First-principles data

Calculations on orthorhombic PtSi in Pnma with MACE-MPA-0 (machine-learned potential) yield a ΔHf of -0.69 eV per atom. In the lab, it shows a formation enthalpy of -120 kJ/mol (298.15 K).
With DFT (r2SCAN), we obtain for Mn2FeIr2CoGa2 in P-4m2 a theoretical band gap of 0.00 eV.
With PET-OMAD-S (machine-learned potential), we obtain for Ag4Au2InSn in P3m1 (1 + 1 superlattice) a cell volume per atom of 18.5 Å³/atom.
Calculations on V6PdPt in Pm-3 (1 + 1 superlattice) with PET-OMAD-S (machine-learned potential) yield a cell volume per atom of 13.4 Å³/atom.
Calculations on GdNiGe in P63/mmc with DFT (PBEsol) yield a magnetization M of 2.36 Bohr magnetons per atom.
With DFT (PBEsol), we obtain for Sc2Co3Ir3B4 in P6/mmm (1 + 1 superlattice) a ΔHf of -0.55 eV per atom.
With DFT (PBEsol), we obtain for Ti2Ir2SiGe in Pmn21 a ΔHf of -0.90 eV per atom.
With DFT (r2SCAN), we obtain for LaScAg2Cd2P4 in P3m1 (1 + 1 superlattice) a ΔHf of -0.72 eV per atom.
Calculations on CsKTlGaPb2 in Pmm2 (1 + 1 superlattice) with DFT (r2SCAN) yield a ΔHf of -0.19 eV per atom.
Calculations on HfZr2AlN in Cmcm with DFT (PBEsol) yield a ΔHf of -1.05 eV per atom.
Calculations on BaPdAgSb2 in P4/nmm with PET-MAD-S 1.6 (machine-learned potential) yield a Voigt–Reuss–Hill shear modulus of 26.49 GPa, a polycrystalline Young's modulus (Hill) of 69.84 GPa, an elastic stiffness c11 of 101.8 GPa, an elastic stiffness c12 of 36.95 GPa, an elastic stiffness c13 of 52.53 GPa and an elastic stiffness c33 of 88.97 GPa.
With OFR2, we obtain for BaPtGaSn2 in I4mm (remark: doubtful: it includes the strain energy of another functional's geometry) a ΔHf of -0.73 eV per atom.
With SevenNet-0 (machine-learned potential), we obtain for LiLuPdSi in F-43m a Voigt–Reuss–Hill shear modulus of 9.38 GPa, a polycrystalline Young's modulus (Hill) of 27.17 GPa, an elastic stiffness c11 of 91.03 GPa, an elastic stiffness c12 of 87.38 GPa, an elastic stiffness c44 of 23.23 GPa and a frequency of the highest optical mode at Γ in the computed cell of 370.2 cm-1.
Calculations on MgCdTeSe in Cm (2 + 2 superlattice) with DFT (PBEsol) yield a theoretical band gap of 0.00 eV.
Calculations on CaGeN in P4/nmm with DFT (PBEsol) yield a DOS within ~0.4 eV of EF of 0.166 states/eV per atom, a Voigt–Reuss–Hill shear modulus of 55.62 GPa, a polycrystalline Young's modulus (Hill) of 138.2 GPa, an elastic stiffness c11 of 130.5 GPa, an elastic stiffness c12 of 69.00 GPa and an elastic stiffness c13 of 36.63 GPa.
Calculations on CoAu2Ni2 in I4mm with hybrid DFT (HSE06) yield a magnetization M of 0.75 Bohr magnetons per atom.
With DFT (PBEsol), we obtain for PdPtAuZn in P4/mmm (2 + 2 superlattice) a cell volume per atom of 15.0 Å³/atom.
Calculations on ordered Sr0.5Ca0.5Ir in Pmc21 with DFT (r2SCAN) yield a ΔHf of -0.36 eV per atom.
Calculations on ZrVPt4Ga2 in P-3m1 (2 + 2 superlattice) with DFT (r2SCAN) yield a θD from elastic constants of 251.5 K.
Calculations on Mg3Cd3SeSTe4 in Cm (1 + 1 superlattice) with PET-OMat-S (machine-learned potential) yield a cell volume per atom of 32.0 Å³/atom.
Calculations on Ti2CuAl3 in P-6m2 with MACE-MPA-0 (machine-learned potential) yield a θD from elastic constants of 561.4 K.
Calculations on NbCoSi in F-43m with DFT (PBEsol) (remark: doubtful) yield a static k value of 33.3.
With MS1, we obtain for LaKF4 in P4/mmm a median photon energy of the optical transitions of 13.09 eV.
Calculations on Ni4CuAu in P-3m1 (1 + 1 superlattice) with r²SCAN+SOC yield a magnetization M of 0.46 Bohr magnetons per atom.
With hybrid DFT (HSE06), we obtain for Lu4Sb2BiAs in R-3m (1 + 1 superlattice) a cell volume per atom of 27.3 Å³/atom.
Calculations on ordered Mg0.5Zn0.5Se in Cmmm (1 + 1 superlattice) with DFT (r2SCAN) yield a ΔHf of -1.10 eV per atom.
Calculations on SrPbH2O2ClBr in P3m1 (2 + 2 superlattice) with MACE-MPA-0 (machine-learned potential) yield a ΔHf of -1.74 eV per atom.
With DFT (r2SCAN), we obtain for W2IrPt in P2/m (4 + 4 superlattice) a ΔHf of -0.28 eV per atom.
With DFT (r2SCAN), we obtain for Ca2AuO3 in C2/m a DOS within ~0.4 eV of EF of 0.086 states/eV per atom.
With PET-OMAD-S (machine-learned potential), we obtain for BaCaSTe in P21/m a B0 of 42 GPa.
Calculations on PdPt2NiGe2 in P3m1 with DFT (PBEsol) yield a cell volume per atom of 14.7 Å³/atom.
With PET-OMAD-S (machine-learned potential), we obtain for YSi3 in Cmcm a ΔHf of -0.44 eV per atom.